BaRhIn2 (space group Cmcm) by r2SCAN+rVV10 => mean atomic volume 25.5 Å3/atom
Ce2AsSe (space group P4/mmm) by r2SCAN+rVV10 => mean atomic volume 27.6 Å3/atom
high-temperature monoclinic BiPO4 by r²SCAN => mean atomic volume 13.6 Å3/atom; vs expt.: volume = 13.44 Å³/atom (diffraction)
M'-YTaO4 (space group P2/c) by r²SCAN => mean atomic volume 12.3 Å3/atom; vs expt.: volume = 12.22 Å³/atom (diffraction)